Calculated properties

Formula & Space group & Case & Method & Result & lab value \\
\hline
tetragonal Ti$_2$AuZn & No. 139 & cell parameters taken from Ti$_2$PdZn & GGA-PBEsol & phonon resistivity ρ$_{ph}$ perpendicular to c at T = 300 K 17.16 uOhm cm; phonon-induced electrical resistivity in the c direction at 300 K 28.98 uOhm cm; electron-phonon interaction constant lambda 0.571; electronic mean free path ℓ at 300 K 4.003 nm & - \\
cubic rubidium iodide & No. 216 & - & B3PW91 & calculated bandgap 5.3 eV & RbI (rocksalt, Fm-3m): band gap = 6.1 eV \\